We ran MACE-MPA-0 (machine-learned potential) on TiPbCSn in P3m1 and found that its volume is 21 Å³/atom. We ran DFT (LDA) on MoPBr in P-6m2 and found that its volume is 18 Å³/atom. When monoclinic FN2PTa2 in Pc, #7 is calculated with PBE+D3(BJ), the volume is 13 Å³/atom. We ran PET-OMat-S (machine-learned potential) on trigonal Ga2InN3 in P3m1, #156 and found that its volume is 13 Å³/atom. We ran DFT-PBEsol on La2IrIn8 in P4/mmm (+1.2% biaxial strain in the (001) plane) and found that its volume is 25 Å³/atom. In experiments on unstrained La2IrIn8 (P4/mmm), the volume is 24.79 Å³/atom (293 K, diffraction). We ran DFT (r2SCAN) on tetragonal O6PbSn2Sr in P4/mmm, #123 and found that its volume is 14 Å³/atom. When trigonal GeO8SiSn4 in P3m1, #156 is calculated with SevenNet-l3i5 (machine-learned potential), the volume is 17 Å³/atom. When CdZn7Te8 in R3m (-1% biaxial strain in the (0001) plane) is calculated with PET-OMAD-S (machine-learned potential), the volume is 28 Å³/atom.